First-principles data

Q: What does DFT (r2SCAN) give for tetragonal FeMnYSi2 [I-4m2]?
A: The atomic volume is 16 Å3/atom.

Task: estimate the DFT (r2SCAN) result for MgZrF6 [P21/c].
Answer: atomic volume 15 Å3/atom

Task: estimate the DFT (r2SCAN) result for KSr2VO5 [I4/mcm].
Answer: shear modulus μ 42 GPa and Young's modulus of elasticity 105 GPa

Q: What does r2SCAN+rVV10 give for a neutral V_Te center in monoclinic GaSr4NaAs2Te3 [C2/c] (Te-rich limit)?
A: The formation energy E_f is 4.5 eV.

As measured, BaC6 (P63/mmc) has a band gap of 0 eV (a metal, no gap).
Task: estimate the r2SCAN+rVV10 result for hexagonal BaC6 [P6_3/mmc].
Answer: theoretical band gap 0.0 eV

Task: estimate the DFT (r2SCAN) result for tetragonal SnBe2SiAs4 [I-4].
Answer: density 4.68 g/cm³, E_hull (compound itself excluded from the hull) 14 meV atom⁻¹ and atomization energy per atom 3.62 eV atom⁻¹

When Mn6MgGe6 (P6/mmm) is measured, the saturation moment per atom is 0.9385 μB (polycrystal, in a saturating field, 5 K, magnetisation at 9 T).
Task: estimate the DFT (r2SCAN) result for orthorhombic Mn6MgGe6 [Cmmm] (remark: the magnetic order is undecided).
Answer: magnetic moment 0.0 μB per atom

When V2O5 (Pmmn) is measured, the smallest direct gap is 2.3 eV (powder, diffuse reflectance).
Q: What does r2SCAN+D4 give for α-V2O5 [Pmmn]?
A: The theoretical minimum direct band gap is 2.41 eV.

Task: estimate the DFT (r2SCAN) result for tetragonal V2LaCP2 [P4/mmm].
Answer: atomic volume 15 Å3/atom

Q: What does HSEsol give for Tl3VO4 [Imm2]?
A: The theoretical minimum direct band gap is 3.54 eV, the theoretical electronic band gap E_g with SOC included is 3.14 eV, the density is 7.88 g/cm³ and the E_hull (compound itself excluded from the hull) is 8 meV atom⁻¹.

Task: estimate the DFT (r2SCAN) result for orthorhombic Ta3AcO9 [Pnma].
Answer: shear modulus μ 100 GPa and Young's modulus of elasticity 256 GPa

Q: What does DFT (r2SCAN) give for Hf5O9S [P21/c]?
A: The density is 9.70 g/cm³, the E_hull (compound itself excluded from the hull) is 38 meV atom⁻¹ and the atomization energy per atom is 7.59 eV atom⁻¹.

Q: What does DFT (r2SCAN) give for LuTa4Re3Os2 [R-3m]?
A: The density is 18.56 g/cm³, the E_hull (compound itself excluded from the hull) is 78 meV atom⁻¹, the atomization energy per atom is 7.92 eV atom⁻¹ and the DOS at E_F is 0.19 per eV per atom.

Task: estimate the DFT (r2SCAN) result for hexagonal WFeN2 [P6_3/mmc].
Answer: atomic volume 10 Å3/atom

Q: What does r2SCAN+rVV10 give for RbZr2Au3Ga3 [P-6m2]?
A: The E_f is -0.5 eV atom⁻¹.

Task: estimate the DFT (r2SCAN) result for the (001) surface of ScZr2C2N [Immm].
Answer: work function 3.8 eV

Task: estimate the DFT (r2SCAN) result for a monoclinic RuNdSi2(100) slab [P2_1/m].
Answer: surface energy per unit area 1.5 J/m²

Q: What does DFT (r2SCAN) give for orthorhombic WTa7Si16 [P222]?
A: The density is 9.11 g/cm³, the E_hull (compound itself excluded from the hull) is 50 meV atom⁻¹, the atomization energy per atom is 6.16 eV atom⁻¹ and the DOS at E_F is 0.23 per eV per atom.

Task: estimate the hybrid DFT (HSE06) result for monoclinic CdMgGe2N4 [Pc].
Answer: theoretical minimum direct band gap 3.25 eV and theoretical electronic band gap E_g with SOC included 3.01 eV

Task: estimate the DFT (LDA) result for the (130) surface of LaThNiN [Cmcm] (no spin) (remark: perhaps lowered by a distortion).
Answer: surface energy per unit area 1.4 J/m²

Q: What does DFT (r2SCAN) give for the (103) surface of Fe3CoAl4 [P4/mmm]?
A: The surface energy per unit area is 2.2 J/m².

Q: What does DFT (r2SCAN) give for NaTa7Sn2C6 [P-3m1]?
A: The magnetic moment is 0.0 μB per atom.

Q: What does DFT (r2SCAN) give for monoclinic AlNaO2 [Cm]?
A: The magnetic moment is 0.0 μB per atom.

Task: estimate the RPBE result for a tetragonal SnIr3Sc4(112) slab [P4/mmm].
Answer: ΔE_ads of undissociated N2 at the RPBE level -0.26 eV